HSE predicts that KAsP₂O₇ (P2₁/c) has a theoretical smallest valence-to-conduction band separation at the same k-point of 6.66 eV and a theoretical band-gap energy (incl. SOC) of 6.65 eV.

r²SCAN predicts that HfSnO4 (Cmmm) has a theoretical smallest valence-to-conduction band separation at the same k-point of 3.05 eV.

HSE gives 6H-GaAs (P63mc) a theoretical smallest valence-to-conduction band separation at the same k-point of 1.45 eV and a theoretical band-gap energy (incl. SOC) of 1.33 eV. Measurements on GaAs (F-43m) find a band gap of 1.42 eV (300 K, bulk). Measurements on GaAs (phase not stated) find a band gap of 1.4 eV (direct, absorption edge).

HSE gives Al₃Be₂BS₈ (P4̄) a theoretical smallest valence-to-conduction band separation at the same k-point of 3.97 eV.

r²SCAN+U predicts that Cu2NiO3 (Pmmn) has a theoretical smallest valence-to-conduction band separation at the same k-point of 1.90 eV.

r²SCANh predicts that Nb₃TiBiNa₂O₄F₁₆ (P1) has a theoretical smallest valence-to-conduction band separation at the same k-point of 5.26 eV and a ρ_calc of 3.78 g/cm3.

HSE predicts that WNbCsTe₄ (Pbcm) has a theoretical smallest valence-to-conduction band separation at the same k-point of 1.25 eV, a ρ_calc of 6.69 g/cm3 and an E_compound − E_competing phases of 29 meV per atom.

HSE gives Al₅Mg₆CsTe₁₄ (P1) a theoretical smallest valence-to-conduction band separation at the same k-point of 3.03 eV.

HSE predicts that CsSiBS₄ (I4̄) has a theoretical smallest valence-to-conduction band separation at the same k-point of 4.59 eV.

HSE gives CsDySb2Te5 (Pnma) (remark: 4f levels left out) a theoretical smallest valence-to-conduction band separation at the same k-point of 1.11 eV.

HSE gives SiSF₈ (R3) a theoretical smallest valence-to-conduction band separation at the same k-point of 7.12 eV.

HSE gives CaSrNaGeN₃ (C2/c) a theoretical smallest valence-to-conduction band separation at the same k-point of 3.15 eV.

r²SCAN predicts that MgO (P63/mmc) has a theoretical smallest valence-to-conduction band separation at the same k-point of 5.38 eV. Experimentally, MgO (Fm-3m) has a band gap of 7.8 eV (direct).

r²SCAN+rVV10 gives IrAlSe₃ (Pnma) a theoretical smallest valence-to-conduction band separation at the same k-point of 1.53 eV.

HSE predicts that Be₄HgTe₂Se₂ (P3m1) has a theoretical smallest valence-to-conduction band separation at the same k-point of 2.27 eV.

r²SCAN+U gives Mg16Ni21O40 (C2/m) a theoretical smallest valence-to-conduction band separation at the same k-point of 1.27 eV.

HSE predicts that RaCu2O4 (Cmmm) has a theoretical smallest valence-to-conduction band separation at the same k-point of 3.11 eV, a ρ_calc of 5.94 g/cm3 and an E_compound − E_competing phases of -26 meV per atom.

HSE predicts that K4(O2)Cl2 (I4/mmm) has a theoretical smallest valence-to-conduction band separation at the same k-point of 3.52 eV.

HSE gives wurtzite GaN (P63mc) a theoretical smallest valence-to-conduction band separation at the same k-point of 3.20 eV and a theoretical band-gap energy (incl. SOC) of 3.19 eV. In experiments on it, the band gap is 3.4 eV (wurtzite, optical) and the band gap is 3.36 eV (bulk).

HSE gives CuSi₂BS₆ (I4̄2d) a theoretical smallest valence-to-conduction band separation at the same k-point of 3.16 eV.

HSE predicts that HgAsP (Pna2₁) has a theoretical smallest valence-to-conduction band separation at the same k-point of 1.24 eV.

HSE gives SnGa₅RbP₆ (P3m1) a theoretical smallest valence-to-conduction band separation at the same k-point of 1.33 eV, a ρ_calc of 4.16 g/cm3 and an E_compound − E_competing phases of 26 meV per atom.

HSE gives Sn₇Ag₆Ge₃P₁₂ (R3) a theoretical smallest valence-to-conduction band separation at the same k-point of 0.78 eV.

r²SCAN gives WCrNi₂O₈ (Pmmn) a theoretical smallest valence-to-conduction band separation at the same k-point of 1.84 eV.